Q: What does PBEsol+D3(BJ) give for BCl₃ (P6₃/m)?
A: The computed lowest direct bandgap is 4.778 eV.

Task: estimate the PBE0 result for Ag2ZnGeTe4 (I-4) (+2.4% shear strain between [100] and [001]).
Answer: computed lowest direct bandgap 1.433 eV

Task: estimate the evGW@r²SCAN result for ordered Cd₀.₂₅Zn₀.₇₅S₀.₅Se₀.₅ (R3m) (cell parameters taken from MgZn₃S₂Se₂).
Answer: computed lowest direct bandgap 2.304 eV

Task: estimate the RS-DDH+SOC result for K2NiF4-type Ba₂ZrO₄ (-4.5% (001) biaxial strain, out-of-plane dimension fixed).
Answer: computed lowest direct bandgap 5.508 eV

Task: estimate the LDA result for BaSnO₃ (R3̄).
Answer: computed lowest direct bandgap 2.952 eV
In experiments on BaSnO3 (cubic perovskite, Pm-3m), the smallest direct gap is 3.57 eV (single crystal, 300 K, STEM-EELS).

Task: estimate the DD-r²SCANH result for ZnSiAsP (I212121).
Answer: computed lowest direct bandgap 1.954 eV

Q: What does DD-PBE0 give for NaAlAsH (P63mc)?
A: The computed lowest direct bandgap is 3.609 eV.

Q: What does AM05 give for BiTaO4 (I41/a)?
A: The computed lowest direct bandgap is 3.490 eV.
In experiments on BiTaO4 (P-1), the band gap is 3.06 eV (powder, UV-vis diffuse reflectance).